Crystal; Symmetry; System; Method; Remark; Result; measured
Sr2HfPbO6; P4/m, No. 83; -; MACE-MPA-0 (machine-learned potential); without LO-TO splitting; highest Γ-point phonon frequency 677 cm⁻¹; -
Zn3Al2S6; R3; -; DFT (PBEsol); -; effective mass of electrons 0.22 m_e; -
ordered Ga0.25Sc0.75N; P4/mmm, No. 123; -; DFT (PBE); -; "cell length a 3.169 Å; lattice parameter c 8.911 Å; ρ 4.837 g/cm3; mean nearest-neighbour (NN) spacing 2.193 Å"; -
Pb2NbSnO6; P4/mmm, No. 123; -; DFT (PBE); doubtful; density of states within about 0.2 eV of the Fermi energy 0.350 states/eV per atom; -
HfZrNiP; Pm, No. 6; -; TPSS; doubtful: it includes the strain energy of another functional's geometry; enthalpy of formation -1.02 eV per atom; -
Ag2SnBr6; Fm-3m, No. 225; -; DFT (PBEsol); without LO-TO splitting; highest Γ-point phonon frequency 230 cm⁻¹; -
WMoSe4; -; sheet, +0.75% uniaxial strain in its plane, at right angles to a shortest lattice vector; GFN1-xTB (tight binding); -; lowest q = 0 optical phonon frequency ν_opt (minus sign if imaginary) 88.21 cm⁻¹; -
bismuth ferrite; R3m, No. 160; -; PET-OMat-S (machine-learned potential); -; cell volume per atom 13.5 Å³/atom; BiFeO3 (R3c): volume = 12.36 Å³/atom (296 K, diffraction)
ScInO3; R3c, No. 161; -; MACE-MPA-0+D3(BJ) (machine-learned potential); -; incompressibility 170 GPa; -
zircon-type yttrium orthovanadate; -; -; PBE+U; -; cell volume per atom 13.8 Å³/atom; volume = 13.28 Å³/atom (diffraction)
CoCu3; R-3m, No. 166; -; MACE-MPA-0 (machine-learned potential); without LO-TO splitting; highest Γ-point phonon frequency 238 cm⁻¹; -
4H-silicon carbide; -; +2% biaxial strain in the (11-20) plane; DFT (PBEsol); -; static dielectric constant κ 10.8; unstrained SiC (4H, P63mc): static permittivity = 10 (300 K)
LuNbO4; P-4m2; -; r2SCAN meta-GGA; -; cell volume per atom 11.2 Å³/atom; -
Ti3Mo3C4Si2; P3m1, No. 156; -; DFT-LDA; doubtful: it includes the strain energy of another functional's geometry; enthalpy of formation -0.55 eV per atom; -
Ti2CN; P-3m1, No. 164; -; DFT (PBE); -; "ρ 5.076 g/cm3; mean nearest-neighbour (NN) spacing 2.147 Å; cell length a 2.991 Å; lattice parameter c 5.143 Å; average Ti-site bond length (6 nearest neighbors) 2.153 Å"; -
ScTa; P4/mmm, No. 123; -; MACE-MPA-0 (machine-learned potential); without LO-TO splitting; highest Γ-point phonon frequency 81 cm⁻¹; -